With OFR2, we obtain for YRuZn4 (F-43m) a V/N of 15 Å³ per atom.
Calculations on A15 Nb3Pt with DFT (r2SCAN) yield a V/N of 17 Å³ per atom. In the lab, it shows a volume of 17.16 Å³/atom (diffraction).
Calculations on LiPtVZn (F-43m) with DFT (r2SCAN) yield a V/N of 13 Å³ per atom.
Calculations on N5Sc4Y (I4/m) with DFT-PBEsol yield a V/N of 12 Å³ per atom.
Calculations on SnSeTe (Immm) (at 4.5 GPa) with rVV10 yield a V/N of 31 Å³ per atom.
Calculations on CdCu2S2Se2Sn (C2) with PET-MAD-S 1.6 (machine-learned potential) yield a V/N of 23 Å³ per atom.
Calculations on HgLaPb (P63mc) with HISS yield a V/N of 29 Å³ per atom.
With rVV10, we obtain for LaCoGe (P4/nmm) a V/N of 21 Å³ per atom. Experimentally, it has a volume of 20.60 Å³/atom (diffraction).
With WC, we obtain for Hg4PbSe2Te3 (R3m) a V/N of 35 Å³ per atom.
With MACE-MPA-0+D3(BJ) (machine-learned potential), we obtain for Bi2InLaO6 (R3) a V/N of 16 Å³ per atom.
With MACE-MPA-0 (machine-learned potential), we obtain for MgRu3Ta8 (P4/mmm) a V/N of 17 Å³ per atom.
Calculations on Os2Pu (Fd-3m) with SevenNet-0 (machine-learned potential) yield a V/N of 17 Å³ per atom. When Os2Pu (Fd-3m) is measured, the volume is 17.79 Å³/atom (diffraction).